Calculated properties

Crystal	Symmetry	Functional	V/N [Å^3/atom]	measured
Ag₄SnSb	P4/mmm	PET-MAD-S 1.6 (machine-learned potential)	20.3	-
MgCdIn4O8	F-43m	DFT-LDA	13.2	-
Au2Cu2Sn	I4mm	r2SCAN-L	16.9	-
MnAl₂S₂Se₂	P1	r²SCAN	23.5	-
Be₅Se₂Te₃	I4̄m2	GGA-PBEsol	20.0	-
MgLu₂SnO₆	R3̄	SevenNet-0 (machine-learned potential)	12.8	-
Ca₄YScS₆	C2/m	BEEF-vdW	22.0	-
SrAuSn	P6₃/mmc	r²SCAN	28.2	SrAuSn (Pnma): volume = 25.91 Å³/atom (diffraction)